Calculated properties

compound, symmetry, system, theory, computed E_g [eV], experimental value
AlGaAs2, P-4m2, -1.6% biaxial strain in the (001) plane, HSE06@PBE, 1.88, -
Ba2 O6 Ti1 Zr1, "P4/mmm, No. 123", -, GW (G0W0 from PBE), 3.12, "Ba2 O6 Ti1 Zr1 (alloy, Pm-3m): band gap = 3.3 eV (diffuse reflectance)"
Al3 As3 Ga2 Sb2, "Cm, No. 8", -, HSE06@PBE, 1.47, -
Ca2 H6 Os1, "Fm-3m, No. 225", +1% isotropic strain within the (110) plane, DFT-HSE06, 4.02, -
O9 Pb3 Sn2 Zr1, "P-3m1, No. 164", -, DFT-PBEsol, 2.44, -
Al3 As1 P2, "P3m1, No. 156", same cell size and shape as Ga3P2As, HSE06@PBE, 2.04, -
S4 Sc2 Zn1, -, "sheet, same cell size and shape as ZnIn2S4", HSE03, 0.00, -
tin(IV) oxide (SnO2), "Fd-3m, No. 227", -, HSEsol, 3.38, SnO2 (P42/mnm): band gap = 3.47 eV (298 K)